First-principles data

Crystal & Space group & Case & Theory & Result & measured \\
\hline
tetragonal Rh6Ir3Au & P4/mmm & - & DFT (PBEsol) & formation energy 0.01 eV per atom & - \\
H|Ge1Si1|H at +2% strain with 16.5×10¹² holes per cm² & - & - & VASP (PBE, rigid bands) & Stark shift of the gap 25 meV & - \\
trigonal Sc2O2S & P-3m1 & (01-11) face & r2SCAN meta-GGA & ionisation energy by the slab's functional 5.66 eV; electron affinity by the slab's functional 3.29 eV & - \\
tetragonal MgGa & I41/a & (310) face & r2SCAN meta-GGA & work function 3.84 eV & - \\
cubic Ag3NbS4 & P-43m & - & r²SCAN+rVV10 & volume 26.8 Å³ per atom & - \\
monoclinic SrScF5 & C2/c & - & r2SCAN meta-GGA & formation energy -4.26 eV per atom & - \\
BDMAS (bis(dimethylamino)silane) at 100 °C & - & - & PySCF (B3LYP, small basis) & reaction energy on oxide -0.64 eV; log10 of the selectivity for oxide 9.27; log10 of the exposure that coats the hole, in Pa·s 8.32; log10 of the slower surface's coated share -8.79 & - \\
orthorhombic KVO3·H2O & Pnma & - & DD-r²SCANH & theoretical band gap 6.59 eV & - \\
triclinic PbTi2SnO6 & P-1 & (01-2) face & r²SCAN+rVV10 & surface energy 0.61 J/m² & - \\
Al32Ga14B2N48:Sn at a strain of +1% & - & - & HSE (32% exact exchange) & energy over the unstrained binaries 78 meV per cation & - \\
hexagonal YbB2 & P6/mmm & (10-11) face & DFT (PBE) & work function 2.95 eV & - \\
spinel Ge3N4 & - & - & r²SCAN+rVV10 & density 6.60 g/cm³; energy above competing phases 78 meV/atom; cohesive energy 4.63 eV/atom & density = 6.57 g/cm³ (γ, spinel) \\
ZnGeWO6 & P312 & - & r²SCAN+rVV10 & volume 9.9 Å³ per atom & - \\
La2Ni3 & P-3m1 & - & DFT (PBE) & volume 23.2 Å³ per atom & La2Ni3 (Cmce): volume = 19.68 Å³/atom (diffraction) \\
trigonal BiSbBr6 & P312 & (0001) face & optB86b-vdW & surface energy 0.12 J/m² & - \\
GaSb, doped with 10^20.05 cm⁻³ Zn, grown at 600 °C with anion share 0.7 and 10^−1 bar of hydrogen, annealed at 400 °C & - & - & our DFT code (r²SCAN) & log10 of the holes per cm³ 20.05; acceptor level 0.0106 eV; log10 of the compensating charge per cm³ 13.9; log10 of the solubility per cm³ 20.75; supersaturation -0.497 eV & - \\